| Formula | Space group | Case | Theory | Remark | Result | measured |
|---|---|---|---|---|---|---|
| monoclinic Y2PTe | C2/m, monoclinic | - | vdW-DF3-opt1 | - | calculated band gap 0.0 eV | - |
| monoclinic La4GePTe2 | P2/m, monoclinic | - | r2SCAN+D3(BJ)+SOC | - | energy of formation -1.7 eV/atom | - |
| YSc3Al4Si4 | Cm | - | rev-vdW-DF2 | doubtful: it includes the strain energy of another functional's geometry | energy of formation -0.6 eV/atom | - |
| tetragonal YZr2Ni | P4mm, tetragonal | - | PBEsol | without LO-TO splitting | top optical phonon 193 cm-1 | - |
| Hf2NiSi2 | Immm | - | r2SCAN | - | volume 15 Å³/atom | - |
| tetragonal Ba4SbTe2Cl | I4/mmm, tetragonal | - | SevenNet-l3i5 (machine-learned potential) | - | volume 43 Å³/atom | - |
| RbCu3Se2 | P-3m1 | - | PET-OMAD-S (machine-learned potential) | - | elastic constant C44 16.02 GPa; Poisson's ratio (Hill average) 0.262; longitudinal speed of sound in a polycrystal 2.655 km/s; transverse speed of sound in a polycrystal 1.508 km/s; elastic Debye temperature 167.5 K | - |
| cubic HfNiCuIn | F-43m, cubic | - | PBEsol | - | density of states within about 0.2 eV of the Fermi level 0.421 states/eV per atom; mean Fermi velocity 4.391 10⁵ m/s; shear modulus (Hill average) 58.53 GPa; Young's modulus (Hill average) 155.6 GPa; elastic constant C11 194.9 GPa; elastic constant C12 129.8 GPa | - |
| cubic ZrIrSb | F-43m, cubic | -3.6% (001) biaxial strain | PBEsol | - | calculated band gap 1.2 eV | unstrained ZrIrSb (F-43m): optical gap = 1.9 eV (diffuse reflectance) |
| Ti2VSi6 | C222 | - | HSE06 | - | calculated band gap 0.0 eV | - |
| monoclinic K2Li2MgZnTe4 | Cm, monoclinic | - | r2SCAN | - | mean distance from Zn to its 4 nearest neighbours 2.746 Å; mean distance from Mg to its 4 nearest neighbours 2.834 Å | - |
| BeAg2TiSe4 | I-42m | - | PBEsol | - | volume 23 Å³/atom | - |
| hexagonal ZnV4GaC2 | P-6m2, hexagonal | - | PET-OMAD-S (machine-learned potential) | - | shear modulus (Hill average) 101.5 GPa; Young's modulus (Hill average) 252.1 GPa; elastic constant C11 289.1 GPa; elastic constant C12 97.50 GPa; elastic constant C13 103.3 GPa; elastic constant C33 281.7 GPa | - |
| CaAl2S4 | I422 | - | WC | - | energy of formation -1.4 eV/atom | - |
| cubic SrZn2In | F-43m, cubic | lattice parameters set to SrMg2In values | PET-OMAD-S (machine-learned potential) | without LO-TO splitting | top optical phonon 129 cm-1 | - |
| Cr2MoRu | R-3m | - | PBEsol | - | bulk modulus 288 GPa | - |
| tetragonal WVPd4 | P4/mmm, tetragonal | - | PET-OMAD-S (machine-learned potential) | - | energy of formation -0.2 eV/atom | - |
| trigonal TaWN2 | P31m, trigonal | - | SevenNet-0 (machine-learned potential) | doubtful: it relaxed to a cell whose proportions differ from the given one's by over 8% | volume 11 Å³/atom | - |
| hexagonal CsLuO2 | P63/mmc, hexagonal | - | PBEsol | - | bulk modulus 92 GPa | - |
| monoclinic Y3ScGe4 | Cm, monoclinic | - | SevenNet-0 (machine-learned potential) | - | shear modulus (Hill average) 21.73 GPa; Young's modulus (Hill average) 59.48 GPa; highest zone-centre vibration of the computed cell 186.5 cm⁻¹; energy of mixing from ScGe and YGe in the Cmcm structure 13.73 meV/atom; Poisson's ratio (Hill average) 0.369; longitudinal speed of sound in a polycrystal 4.305 km/s | - |
| hexagonal CaAuP | P63/mmc, hexagonal | - | rSCAN | - | energy of formation -1.0 eV/atom | - |
| cubic FeTaF6 | Fm-3m, cubic | +2% axial strain along [001] at fixed cross-section | PBEsol+DMFT | - | calculated band gap 0.0 eV | - |
| monoclinic La6Te4SO | C2/m, monoclinic | P = 8 GPa | PET-MAD-S 1.6 (machine-learned potential) | without LO-TO splitting | top optical phonon 296 cm-1 | - |
| W | Ibam | - | PBEsol | - | volume 16 Å³/atom | W (Im-3m): volume = 15.85 Å³/atom (diffraction) |